With DFT-PBE, we obtain for tetragonal La2FeAlO6 in P4/mmm, #123 (at 12 GPa) a lattice parameter a of 3.750 Å, a unit-cell edge length c of 7.558 Å, a volumetric mass density of 7.135 g/cm^3, a mean nearest-neighbour distance of 2.025 Å, a shortest Fe nearest-neighbour distance of 1.875 Å and a largest Fe–ligand distance in the first coordination shell of 1.920 Å. With DFT (LDA), we obtain for cubic Ag2Cu3Se4 in P-43m, #215 (-1.6% biaxial strain in the (001) plane) (remark: doubtful) a density of electronic states g(E) within roughly 0.2 eV on either side of the Fermi level of 0.717 states/eV per atom. With DFT-PBE, we obtain for trigonal ordered Hg0.5Zn0.5S in P3m1, #156 a calculated Eg of 0.49 eV. Calculations on orthorhombic BaPbTi2O6 in Pmm2, #25 (on the lattice of BaPbZr2O6) with DFT (r2SCAN) (remark: doubtful) yield a hole conductivity effective mass (directional harmonic mean) of 1.348 m_0. Calculations on hexagonal MnZn3 in P63/mmc, #194 with DFT-PBEsol yield a volume per atom of 13.2 Å^3/atom. Measurements on MnZn3 (Pm-3m) find a volume of 14.38 Å³/atom (diffraction). With SCAN, we obtain for Ca2HgH6 in I4/mmm a density of electronic states g(E) within roughly 0.2 eV on either side of the Fermi level of 0.067 states/eV per atom. With CHGNet 0.3.0 (machine-learned potential), we obtain for monoclinic ordered Ge0.4Si0.6 in Cm, #8 (-1% biaxial strain in the (010) plane) an elastic strain energy of 1.125 meV per atom and a mean biaxial stress (tension positive) of -0.791 GPa. With DFT (LDA), we obtain for Sn9Si7 in Cmm2 (+1.6% biaxial strain in the (001) plane, other dimensions held) a calculated Eg of 0.00 eV. Calculations on Sr2SnPbO6 in P4mm with DFT (LDA) yield a ΔE (vs. Pmm2 phase) of -2.15 meV per atom. Calculations on monoclinic BeCd4Zn3O8 in Pm, #6 with DFT (LDA) yield an E_f of -1.51 eV atom⁻¹. With DFT-PBE, we obtain for trigonal ordered Sn0.25Si0.25Ge0.5 in P3m1, #156 (+3.6% uniaxial strain along [1-100], other dimensions held) an elastic strain energy of 10.32 meV per atom and an applied uniaxial stress (σ > 0 for tension) of 3.588 GPa. With rVV10, we obtain for SnCuO2 in P4mm a compression modulus of 40 GPa.